DFT results

Formula & Space group & System & experiment & Functional & Remark & Result \\
\hline
Mo2GeSi3 & Cm & - & - & r2SCAN & - & mean density of states in a window of roughly ±0.2 eV centred on E$_F$ 0.075 states/eV per atom; direction-averaged ω$_p$ 2.250 eV; mean ρ$_0$ × λ over crystal directions 59.74 10⁻¹⁶ Ω m² \\
Al$_2$GaYN$_4$ & Pmm2, No. 25 & - & - & GAM & without LO-TO splitting & ω$_{max}$(Γ) 670 1/cm \\
Ga$_3$RhY$_3$Si$_2$ & P-62m, No. 189 & - & - & WC & - & mean density of states in a window of roughly ±0.2 eV centred on E$_F$ 0.268 states/eV per atom \\
InGa4N5 & Imm2 & on the lattice of InAl4N5 & InGa4N5 (alloy, P63mc): band gap 2.58 eV (film, 51 nm, band-edge photoluminescence peak) & PBEsol & - & calculated E$_g$ 1.30 eV \\
Al3As2Sb & P3m1 & - & - & r2SCAN+D3(BJ) & doubtful: it includes the strain energy of another functional's geometry & E$_f$ -0.43 eV/atom \\
ilmenite SnCdO$_3$ & R-3, No. 148 & +1.5% strain along [11-20], no Poisson relaxation & - & r2SCAN & - & E(ε) − E(0) 2.467 meV per atom; σ$_{uniaxial}$ (tensile > 0) 4.015 GPa \\
NbTa$_2$AsSb$_2$ & Amm2, No. 38 & - & - & HSE06 & - & lowest optical-branch frequency at the BZ center (negative for an imaginary mode) 101.0 1/cm \\
gamma′-Ni$_4$N & - & (001) in-plane biaxial strain of -1.2% & - & optB88-vdW+SOC & - & calculated E$_g$ 0.00 eV \\
Cd$_2$Mg$_2$STe$_3$ & Cm, No. 8 & -3.6% (001) biaxial strain, out-of-plane dimension fixed & - & r2SCAN & - & lowest optical-branch frequency at the BZ center (negative for an imaginary mode) 25.90 1/cm; average high-frequency dielectric constant 5.802; mean long-wavelength refractive index 2.409 \\
Sn$_2$CaSe$_3$ & P-3m1, No. 164 & - & - & MS0 & - & harmonic average of the effective mass of holes over crystal directions 0.167 m₀ \\
Tl$_3$TeI & C2/m, No. 12 & - & - & rVV10 & - & V/N 38.9 Å³/atom \\
AgRbC$_2$ & P4/mmm, No. 123 & - & highest zone-centre phonon 1961 cm⁻¹ (powder, Raman) & PBEsol & without LO-TO splitting & ω$_{max}$(Γ) 1992 1/cm \\
SnBi4S7 & P-3m1 & - & - & r2SCAN+rVV10 & without LO-TO splitting & ω$_{max}$(Γ) 266 1/cm \\
AlIn$_4$N$_5$ & I-4m2, No. 119 & - & - & PET-OMAD-S (machine-learned potential) & - & incompressibility 143 GPa \\
Pd$_3$Pt$_6$ScY$_2$ & C2/m, No. 12 & (010) in-plane biaxial strain of -0.75% & - & r2SCAN & - & unit-cell parameter a 9.929 angstrom; unit-cell parameter b 5.746 angstrom; lattice constant c 6.971 angstrom; density 14.30 g/cm^3; avg. NN distance r$_{NN}$ 2.810 angstrom; shortest Y–neighbor distance in the first coordination shell 2.849 angstrom \\
In$_2$CuAuO$_4$ & P-6m2, No. 187 & P = 4 GPa & - & PBEsol+D3(BJ) & - & lowest optical-branch frequency at the BZ center (negative for an imaginary mode) 19.68 1/cm \\
ZnHg$_3$CdSe$_5$ & Imm2, No. 44 & - & - & SOGGA11 & - & incompressibility 37 GPa \\
orthorhombic WP & - & (001) in-plane biaxial strain of +3% & - & HSE06 & - & lowest optical-branch frequency at the BZ center (negative for an imaginary mode) 124.5 1/cm \\
Ga$_2$Al$_3$As$_5$ & R3m, No. 160 & - & - & r2SCAN & - & harmonic average of the effective mass of holes over crystal directions 0.198 m₀; Voigt–Reuss–Hill shear modulus 45.93 GPa; Hill-averaged Young's modulus 114.3 GPa; elastic stiffness coefficient c$_{11}$ 144.2 GPa; elastic stiffness coefficient c$_{12}$ 44.29 GPa \\
Zr$_3$GeO$_8$ & C2/m, No. 12 & - & - & PBEsol & - & harmonic average of the effective mass of holes over crystal directions 2.044 m₀; Voigt–Reuss–Hill shear modulus 99.12 GPa; Hill-averaged Young's modulus 256.8 GPa; Voigt-Reuss-Hill Poisson ratio ν$_{VRH}$ 0.295; longitudinal acoustic velocity (polycrystalline average) 7.855 km s⁻¹ \\
SbScSe2Te & Cm & - & - & HSE06+D3(BJ) & - & calculated E$_g$ 0.89 eV \\
Rh$_3$Nb$_2$V & P4/mmm, No. 123 & at the lattice parameters of TaNb$_2$Rh$_3$ & - & r2SCAN & - & lowest optical-branch frequency at the BZ center (negative for an imaginary mode) 69.78 1/cm \\
SnGa$_2$ZnN$_4$ & I-4, No. 82 & - & - & HISS & - & calculated E$_g$ 2.91 eV \\
SnGa$_2$Mg$_4$Ba & P4/mmm, No. 123 & - & - & HSE06 & - & incompressibility 41 GPa \\